When TiTaCo4Ir2 [Pmm2] is calculated with BEEF-vdW, the calculated electronic band gap is 0.00 eV.
We ran DFT (PBEsol) on dihafnium selenide (Hf2Se) [#194] and found that its mean density of states in a window of roughly ±0.2 eV centred on EF is 0.395 states/eV per atom, its G_VRH is 75.06 GPa, its Young's modulus E in the Hill approximation is 188.2 GPa, its elastic stiffness c11 is 190.7 GPa, its elastic stiffness c12 is 76.41 GPa and its elastic stiffness c13 is 89.66 GPa.
We ran PET-OMat-S (machine-learned potential) on NaLiCa2Br6 [#146] and found that its minimum optical phonon frequency ω_min at the Γ point (imaginary modes negative) is 49.66 cm-1.
We ran DFT (PBEsol) on neptunium monosulfide (NpS) [#225] and found that its mean density of states in a window of roughly ±0.2 eV centred on EF is 3.019 states/eV per atom, its average vF is 1.137 10⁵ m/s, its degree of spin polarisation around EF is 78.78 % and its largest atomic spin magnetic moment is 3.268 μB. In experiments on it, the ordered moment is 0.9 μB (for Np).
When C12F8N4S2 [#12] (pressure: 1.5 GPa) is calculated with r2SCAN+D3(BJ), the volume per atom is 11.6 Å3/atom.
We ran HISS on 2H-molybdenum ditelluride (+1.5% biaxial strain parallel to (11-20)) and found that its calculated smallest valence-to-conduction band gap at the same k-point is 1.376 eV. Experiment gives unstrained MoTe2 (P63/mmc) a smallest direct gap of 1.03 eV (room-temperature photoluminescence).
We ran r2SCAN+rVV10 on Sn4S2OSe3Te2 [Pm] (+0.8% biaxial strain in the (001) plane) and found that its longest S bond length in the first coordination shell is 2.639 Å and its out-of-plane strain ε⊥ for the (001) orientation is -0.694 %.
When CoNiAgCu [#25] (-1% uniaxial deformation along [001]) is calculated with DFT (r2SCAN), the volume per atom is 12.7 Å3/atom.
We ran SOGGA11-X on TlCrF6 [#148] ((0001) biaxial strain, ε∥ = +1.5%, ε⊥ = 0) and found that its net magnetization is 0.38 Bohr magnetons per atom.
We ran PET-OMat-S (machine-learned potential) on Cd5ZnSTe5 [Pmm2] and found that its G_VRH is 14.98 GPa, its Young's modulus E in the Hill approximation is 39.71 GPa, its νH is 0.326, its longitudinal sound speed in the polycrystalline material is 3.279 km/s, its polycrystalline transverse sound velocity is 1.667 km/s and its Debye characteristic temperature from elastic data is 172.9 K.
When tin monosulfide (SnS) [#129] (relaxed from Cmce) is calculated with r2SCAN+rVV10, the volume per atom is 25.2 Å3/atom. Measurements on SnS (Pnma) find a volume of 24.19 Å³/atom (diffraction).
When InSbS4 [#2] is calculated with SevenNet-l3i5 (machine-learned potential) (remark: without LO-TO splitting), the highest-frequency Γ mode without LO–TO splitting is 503 cm-1.
We ran TASK on Mn2AlB2 MAB phase [Cmmm] (+2.4% biaxial strain in the (001) plane) and found that its net magnetization is 0.99 Bohr magnetons per atom.
We ran DFT (r2SCAN) on MgCdPt4Ga2 [#65] and found that its formation energy from the elements is -0.61 eV atom⁻¹.
When orthorhombic tridymite (SiO2) [C2221] (-1% uniaxial strain along [100]) is calculated with DFT (r2SCAN) (remark: doubtful), the orientationally averaged effective hole mass (harmonic average) is 2.495 m_0.
We ran DFT (PBEsol) on Gd2Sn2O7 [C2/m] and found that its formation energy from the elements is -2.50 eV atom⁻¹.
When molybdenum diselenide (MoSe2) [#187] (pressure: 4 GPa) is calculated with r2SCAN+rVV10, the orientationally averaged effective hole mass (harmonic average) is 0.887 m_0. When MoSe2 (P63/mmc) is measured, the hole mass is 0.6 m_e (monolayer, 80 K, micro-ARPES).
We ran DFT (r2SCAN) on SrPt4Bi6 [#15] and found that its Bi-site bond length averaged over the 4 nearest neighbours is 2.815 Å.
We ran DFT (PBEsol) on double perovskite barium manganese tungstate [#225] (remark: not the ground state) and found that its G_VRH is 59.54 GPa, its Young's modulus E in the Hill approximation is 153.6 GPa, its elastic stiffness c11 is 178.2 GPa, its elastic stiffness c12 is 93.67 GPa, its elastic stiffness c44 is 74.90 GPa and its largest atomic spin magnetic moment is 4.365 μB. As measured, it has an ordered moment of 4.5 μB (cubic double perovskite, for Mn, 2 K, neutron powder diffraction).
When Pd3FePt4 [#123] (constrained to the Mn3FePt4 lattice) is calculated with PBEsol+SOC, the mean density of states in a window of roughly ±0.2 eV centred on EF is 1.357 states/eV per atom, the largest atomic spin magnetic moment is 2.967 μB and the maximum absolute m_orb over all atomic sites is 0.063 μB.
When C26H16Te2 [#14] is calculated with MS0, the calculated electronic band gap is 2.29 eV.
We ran hybrid DFT (HSE06) on SrB2S4 [Cccm] and found that its CBM effective mass is 0.62 m_0.
When ScSiTe3 [#162] is calculated with PET-OMAD-S+D3(BJ) (machine-learned potential), the formation energy from the elements is -0.64 eV atom⁻¹.
We ran DFT-LDA on KYO2 [#194] (pressure: 10 GPa) and found that its volume per atom is 13.9 Å3/atom.